DFT results

crystal & symmetry & system & theory & remark & result & observed \\
\hline
Al$_4$B$_3$P$_3$As$_4$ & R3m & [0001] axis strained by +1.5%, remaining dimensions unchanged & hybrid DFT (HSE06) & - & calculated E$_g$^dir 1.319 eV & - \\
lutetium niobium vanadium oxide (Lu$_2$NbVO$_8$) & I$\bar{4}$m2 & - & r2SCAN0 & - & calculated E$_g$^dir 6.100 eV & - \\
InBN$_2$ & P$\bar{3}$m1 & - & DFT (LDA) & - & atomic volume 12.2 Å^3/atom & - \\
Pd-Pt-Cu-Zn compound PdPtCu$_4$Zn$_6$ & I4/mmm & - & r2SCAN+rVV10 & - & E$_{form}$ -0.27 eV per atom & - \\
beta-quartz silicon dioxide & - & uniaxial [0001] strain of -1.6% & DFT (LDA) & - & atomic volume 13.6 Å^3/atom & unstrained SiO2 (P6222): volume 13.23 Å³/atom (diffraction) \\
Mn-Cd compound MnCd$_2$ & P4/mmm & - & DFT (r2SCAN) & not the ground state & density of states within about 0.2 eV of the Fermi energy 0.503 states/eV per atom; average Fermi velocity 6.996 10⁵ m/s; spin polarisation near the Fermi level -40.79 %; Voigt–Reuss–Hill shear modulus 26.97 GPa; VRH Young's modulus 69.33 GPa; elastic constant C$_{11}$ 102.1 GPa & - \\
Sn$_3$Bi$_6$SbAs$_2$ & C2/m & - & DFT (r2SCAN) & - & unit-cell parameter a 7.689 Å; cell length b 13.14 Å; unit cell dimension c 7.538 Å; calculated density 8.685 g cm⁻³; average distance from each atom to its closest neighbor 3.057 Å; cell angle beta (conventional cell) 109.1 ° & - \\
Sn6Se5Te & P-3m1 & - & hybrid DFT (HSE06) & doubtful: it includes the strain energy of another functional's geometry & E$_{form}$ -0.37 eV per atom & - \\
Fe5RhNi2 & I4/mmm & - & MACE-MPA-0 (machine-learned potential) & without LO-TO splitting & maximum zone-center phonon frequency (no LO-TO splitting) 247 cm⁻¹ & - \\
BaLa2O2 & I4/mmm & +3% biaxial strain in the (110) plane, other dimensions held & DFT-PBEsol & - & calculated E$_g$ 0.00 eV & - \\
Lu$_6$CN$_2$ & C2/m & - & hybrid DFT (HSE06) & - & density of states within about 0.2 eV of the Fermi energy 0.410 states/eV per atom & - \\
BiSb$_3$S$_3$Te$_3$ & Imm2 & - & hybrid DFT (HSE06) & doubtful: it includes the strain energy of another functional's geometry & E$_{form}$ 0.11 eV per atom & - \\
Gd2HfN2S2 & I4/mmm & - & MACE-MPA-0 (machine-learned potential) & - & atomic volume 17.2 Å^3/atom & - \\
strontium molybdenum iron phosphide (SrMoFeP$_2$) & I$\bar{4}$m2 & up-up-down spin configuration & DFT-PBEsol & - & magnetic moment per atom 0.15 μB per atom & - \\
Cu-Ni compound Cu$_5$Ni$_3$ & Cmmm & - & DFT (r2SCAN) & - & density of states within about 0.2 eV of the Fermi energy 0.818 states/eV per atom & - \\
Y-Ag-Al compound YAgAl & C2/m & - & PET-OMat-S (machine-learned potential) & - & Voigt–Reuss–Hill shear modulus 31.84 GPa; VRH Young's modulus 83.27 GPa; ΔE (vs. Imm2 phase) 29.72 meV atom⁻¹; Poisson's ratio ν$_H$ in the Hill approximation 0.308; polycrystalline longitudinal sound velocity 4.488 km/s; aggregate shear-wave velocity V$_S$ 2.365 km/s & - \\
manganese iridium oxide (MnIr$_3$O$_8$) & R$\bar{3}$m & uniaxial [11$\bar{2}$0] strain of +1% & hybrid DFT (HSE06) & doubtful: the cells may be in different spin or electronic states, so their differences needn't come from the stated change & maximum site-projected spin moment 3.407 μ_B & - \\
indium lead zirconium oxide (In$_2$PbZrO$_6$) & R3 & in the Sc$_2$PbZrO$_6$ lattice & DFT (r2SCAN) & - & absorption edge at α = 10 μm⁻¹ 3.552 eV; optical reflectivity at a wavelength of 589 nm 15.69 %; refractive index at 589 nm 2.312; k (589 nm) 0.000; refractive index at 193 nm 2.383; k (193 nm) 1.265 & - \\
Co-Cu-In compound Co$_3$CuIn$_4$ & P3m1 & - & HISS & - & magnetic moment per atom 0.77 μB per atom & - \\
Sr2FeO3H & Immm & - & DFT-PBEsol & - & magnetic moment per atom 0.31 μB per atom & - \\
Ge$_5$Se$_7$ & C2/m & uniaxial [100] strain of +3% & DFT (LDA) & - & calculated E$_g$ 0.00 eV & - \\
AsCl5 & P21/c & on the lattice of SbCl5 & LC-ωPBE & - & calculated E$_g$ 8.16 eV & - \\
TeSO$_4$ & C2/c & at a pressure of 8 GPa & HSE06+D3 & - & unit-cell parameter a 6.982 Å; cell length b 10.58 Å; unit cell dimension c 5.022 Å; calculated density 4.409 g cm⁻³; average distance from each atom to its closest neighbor 1.674 Å; shortest S–neighbor distance in the first coordination shell 1.443 Å & - \\
FeMn5 & P4/mmm & - & hybrid DFT (HSE06) & doubtful: the cells may be in different spin or electronic states, so their differences needn't come from the stated change & density of states within about 0.2 eV of the Fermi energy 0.531 states/eV per atom; spin polarisation near the Fermi level -22.39 %; maximum site-projected spin moment 3.301 μ_B & - \\